monoclinic TiGeSi (C2/c); PET-OMAD-S (machine-learned potential); average volume per atom: 14.6 Å3/atom
orthorhombic ordered Hf$_{0.5}$Ti$_{0.5}$Ge (Amm2); PET-MAD-S 1.6 (machine-learned potential); average volume per atom: 17.1 Å3/atom
monoclinic Mg$_2$Cd$_2$ZnHgO$_6$ (Cm); SevenNet-0+D3(BJ) (machine-learned potential); average volume per atom: 14.3 Å3/atom
cubic Ga$_4$As$_3$N (P-43m); PBE+D3; average volume per atom: 20.1 Å3/atom
monoclinic NiCu$_5$ (C2/m); PET-OMat-S (machine-learned potential); average volume per atom: 11.6 Å3/atom
Ge4S3Se5 (C2); MACE-MPA-0 (machine-learned potential); average volume per atom: 27.3 Å3/atom
cubic YB$_6$ (yttrium hexaboride) (Pm-3m); r2SCAN; average volume per atom: 9.8 Å3/atom
half-Heusler titanium cobalt antimonide (F-43m); PBEsol; average volume per atom: 16.4 Å3/atom
tetragonal lanthanum dicarbide (I4/mmm); PBEsol; average volume per atom: 16.5 Å3/atom; vs expt.: volume 16.95 Å³/atom (diffraction)
cubic Li$_8$S$_3$O (Pm-3m); PBE; average volume per atom: 13.5 Å3/atom
cubic PbF$_2$ (lead(II) fluoride) (Fm-3m); PBE; average volume per atom: 18.0 Å3/atom; vs expt.: volume 18.02 Å³/atom (diffraction)
tetragonal IrPd$_2$NiGe$_2$ (P-4m2); PBE; average volume per atom: 14.9 Å3/atom
monoclinic PbSnI$_4$ (P2/m); PBE+D3(BJ); average volume per atom: 40.9 Å3/atom
orthorhombic Sc$_2$InGaN$_4$ (Cmmm); PBE; average volume per atom: 11.6 Å3/atom
wurtzite zinc telluride; SevenNet-0 (machine-learned potential); average volume per atom: 29.6 Å3/atom; vs expt.: volume 27.59 Å³/atom (diffraction)
monoclinic In$_5$GaSbAs$_5$ (Cm); PBEsol; average volume per atom: 28.3 Å3/atom